Simulation summary

r²SCAN predicts that the (11-20) surface of La2CoMnO6 [R-3] (10.9 Å film) has a highest spin magnetic moment among all atomic sites of 2.752 μB.
PBEsol predicts that FePO4 [C2] has a highest spin magnetic moment among all atomic sites of 3.725 μB. In the lab, FePO4 (Pnma) shows an ordered moment of 4.15 μB (for Fe, at 2 K, by neutron diffraction, on a powder).
r²SCAN+D3(BJ) predicts that ordered V2Hf0.5Ti0.5O5 [Amm2] has a highest spin magnetic moment among all atomic sites of 1.601 μB.
HSE06 gives the (110) surface of NaReF6 [Fm-3m] (8.9 Å film) a highest spin magnetic moment among all atomic sites of 1.138 μB.